Calculated properties

Compound	Symmetry	Case	Theory	Remark	Result	lab value
InGaS2	Pmn21	-	DFT-r2SCAN	-	bulk elastic modulus 27 GPa	-
Ta	I-43m	-	DFT-r2SCAN	-	V/N 18.5 Å3/atom	Ta (P-421m): volume 18.41 Å³/atom (diffraction)
Ga₁₂SbAs₂P₉	P31m	-	the study of doping limits (r²SCAN+rVV10, against HSE06's band edges)	-	n-type doping limit (E_CBM − EF) -0.04 eV; p-type doping limit above the VBM -0.96 eV	-
CaBa₃NaSiS₄	I-4	-	DFT-r2SCAN	-	D_calc 3.58 g/cm^3; energy above the convex hull of competing phases 60 meV atom⁻¹; E_coh 4.48 eV atom⁻¹	-
Ba7Ge2S6	Imm2	(101) surface	DFT-r2SCAN	-	E_surf 0.36 J m-2	-
Mo₁₂Zr₆O₄₇Te	Cm	-	r²SCAN+rVV10	-	V/N 16.0 Å3/atom	-
Ca₂Cu₂Al intermetallic	Immm	-	DFT-r2SCAN	-	V/N 21.1 Å3/atom	-
LaScGe	P-62m	(10-10) surface	DFT-r2SCAN	-	electron work function 2.56 eV	-
LaPrNi8Ru2	Pmmm	interstitial H	DFT-r2SCAN	4f moments left out	H binding energy (one added atom) 0.08 eV; relaxation volume of one H interstitial -0.4 Å3; ΔM_tot of the cell on adding one H atom -1.26 Bohr magnetons	-
ScSbO₄(101) surface	P2/c	-	r²SCAN+rVV10	-	E_surf 2.19 J m-2	-
Ag2Zn11Al3	P-6m2	-	r²SCAN+rVV10	-	D_calc 7.15 g/cm^3; E_coh 2.23 eV atom⁻¹; DOS(EF) 0.286 per eV per atom	-
Zr4Al4C7	P-3m1	-	DFT-r2SCAN	-	bulk elastic modulus 203 GPa	-
SnBa₃Si₃Se(210) surface	Pnma	-	r²SCAN+rVV10	-	E_surf 0.60 J m-2	-
SrAl₃ intermetallic	P6₃/mmc	(10-10) facet	DFT-r2SCAN	-	E_surf 0.80 J m-2	-
Fe₇Sn intermetallic	Im-3m	-	DFT-r2SCAN	-	calculated VBM–CBM gap 0.00 eV	-
Ba3IrO6	C2/m	-	DFT-r2SCAN	-	D_calc 6.91 g/cm^3; energy above the convex hull of competing phases -8 meV atom⁻¹; E_coh 5.25 eV atom⁻¹	-